DFT results

crystal, space group, case, experiment, theory, result
BiIn2SbTe6, Cm, -, -, r2SCAN+D3(BJ), volume per atom 32.7 Å^3/atom
NbPtSi2, "P4/nmm, #129", -, -, r2SCAN, formation enthalpy -0.53 eV/atom
CuPtSn8, "C222, #21", -, -, PBEsol, volume per atom 23.4 Å^3/atom
LaAuGa3, "I4mm, #107", on the lattice of LaNiGa3, -, r2SCAN, DOS near E_F (about ±0.2 eV) 0.245 states/eV per atom; free-carrier plasma energy averaged over all directions 4.500 eV; ω_p (basal plane) 4.545 eV; ω_p ∥ c 4.407 eV; direction-averaged resistivity scaling figure of merit (ρ_0λ) 20.26 10⁻¹⁶ Ω m²; in-plane ρλ product 19.78 10⁻¹⁶ Ω m²
TiCuAl, P63/mmc, -, -, r2SCAN, lattice parameter along the a axis 4.217 Å; lattice parameter c 5.665 Å; theoretical density 5.268 g/cm3; average nearest-neighbour interatomic distance 2.562 Å
B4PAs2Sb, Pmm2, -0.5% biaxial strain in the (100) plane, -, HSE06, calculated direct band gap 1.270 eV
ordered LiMgIn0.5Ga0.5O3, "C2, #5", -, -, HSE06, formation enthalpy -2.18 eV/atom
KNaYScTe4, P2/m, -, -, PBEsol, formation enthalpy -1.26 eV/atom
Ti2FeCoAl8, "I4/mmm, #139", -, -, AM05, volume per atom 14.1 Å^3/atom
Sc2InYN4, "R-3m, #166", -, -, PBEsol, "elastic stiffness c13 98.56 GPa; elastic stiffness c33 368.7 GPa; elastic stiffness c44 105.3 GPa; polycrystalline Poisson's ratio ν (Hill average) 0.241; speed of sound (longitudinal, polycrystalline) 7.718 km/s; S-wave velocity of the polycrystalline material 4.510 km/s"
tetragonal YNbO4, -, -, "YNbO4 (C2/c): band gap = 4.1 eV (powder, absorption edge and luminescence excitation)", HSE06, calculated bandgap energy 5.57 eV
zircon-type LuVO4, I41/amd, -, -, r2SCAN+D3(BJ), mean high-frequency relative permittivity 4.147; polarization-averaged long-wavelength refractive index 2.037; birefringence (n_e − n_o) 0.179